trigonal AsGa₂In₂Sb₃ in P3m1 by PET-MAD-S 1.6 (machine-learned potential) => lowest zone-center optical phonon frequency (negative if imaginary) 30.26 cm⁻¹
monoclinic PSr in C2/m by SOGGA => volume 30 Å3/atom; vs measured: PSr (P-62m): volume 28.14 Å³/atom (diffraction)
SnSi7 in I-42m, -3% biaxial strain in the (001) plane by PBEsol => volume 21 Å3/atom
triclinic BrCl₅Li₂Sr₂ in P1, at the lattice parameters of Li₂Ca₂BrCl₅ by MACE-MPA-0 (machine-learned potential) => lowest zone-center optical phonon frequency (negative if imaginary) 57.69 cm⁻¹